CdI2-type MgBr2: calculated and measured properties

Cohesive energy: calculated: r2SCAN+rVV10 3.29 eV/atom | experiment: 214 kcal/mol, or 3.093 eV per atom (298 K); 3.12 eV per atom (heats of formation); 222.9 kcal/mol, or 3.222 eV per atom
Formation energy: calculated: r2SCAN+D3(BJ) -1.908 eV/atom; PET-OMAD-S+D3(BJ) (machine-learned potential) -1.773 eV/atom; PBE+D3(BJ) -1.747 eV/atom; LDA -1.888 eV/atom; vdW-DF3-opt2 -1.539 eV/atom; r2SCAN+rVV10 -1.713 eV/atom; SevenNet-0+D3(BJ) (machine-learned potential) -1.757 eV/atom; HSE06+D3 -1.674 eV/atom; PBEsol+D3(BJ) -1.907 eV/atom | experiment: -524.2 kJ/mol, or -1.811 eV/atom (formation enthalpy, powder, 298 K, solution calorimetry); -123.7 kcal/mol, or -1.788 eV/atom (formation enthalpy, CdI2 type, 298 K)
Density: calculated: vdW-DF3-opt2 3.87 g/cm³; HSE06+D3 3.99 g/cm³; PBE+D3(BJ) 3.874 g/cm³; r2SCAN+rVV10 3.85 g/cm³ | experiment: 3720 kg/m³, or 3.72 g/cm³ (298 K); 3.722 g/cm³; 3.855 g/cm³ (calculated X-ray density); 3.7 g/cm³ (298 K)